Computed values

According to r²SCAN, O$_5$VW (Amm2) (using the RuWO$_5$ cell parameters) has a net magnetization of 0.13 μB/atom. At the r²SCAN+SOC level, L10 NiFe (P4/mmm) (-1.5% uniaxial strain along [100]) shows a net magnetization of 1.75 μB/atom. Measurements on unstrained Fe0.5Ni0.5 (alloy, Fm-3m) find a saturation moment per atom of 1.69 μB (experimental value quoted from Swartzendruber et al.). At the PBEsol+SOC level, CoGeMn$_2$ (F-43m) (uniaxially strained by -0.75% along [001]) (remark: doubtful) shows a net magnetization of 0.75 μB/atom. Experiment gives unstrained CoGeMn2 (F-43m) a saturation moment per atom of 0.7475 μB (polycrystal, 5 K, SQUID). According to MS-B86bl, CrNi$_5$ (P4/mmm) has a net magnetization of 0.46 μB/atom. According to PBEsol+SOC, AlFe$_3$ (Fm-3m) has a net magnetization of 1.52 μB/atom. When AlFe3 (Fm-3m) is measured, the saturation moment per atom is 1.3 μB. At the HSEsol level, MnPt (Pmma) (remark: not the ground state; doubtful) shows a net magnetization of 2.36 μB/atom. According to PBEsol+SOC, AuGaGdZn$_2$ (I-4m2) has a net magnetization of 1.43 μB/atom. According to GGA-PBEsol, FePd$_3$ (R-3m) has a net magnetization of 1.05 μB/atom. When FePd3 (Pm-3m) is measured, the saturation moment per atom is 1.1 μB (magnetic induction). At the r²SCAN+D3(BJ) level, SnHfV2S8 (P2/m) (on the lattice of SnHfNb2S8) shows a net magnetization of 0.17 μB/atom. According to MGGAC, 1T-Se$_2$V (uniaxially strained by -1% along [0001]) has a net magnetization of 0.35 μB/atom. At the r²SCAN+rVV10 level, Y3NiLi2Al3 (P-62m) shows a net magnetization of 0.25 μB/atom. According to LDA, Ni$_4$W (I4/mmm) has a net magnetization of 0.17 μB/atom.